Computed values

* CdHgSTe (R3m), P = 1 GPa: PBEsol ΔV/V0 -1.980 %
* GaSbO4 (P3_121): PBEsol me* 0.41 m_e
* Ga2SeS (P3m1), +1% uniaxial strain along [11-20]: PBE+D3(BJ) ⟨ε⊥⟩ -0.246 %
* NaCl-type MgTe: PBE+D3 mean atomic volume 27 Å3/atom [expt.: MgTe (P63mc): volume = 32.42 Å³/atom (diffraction)]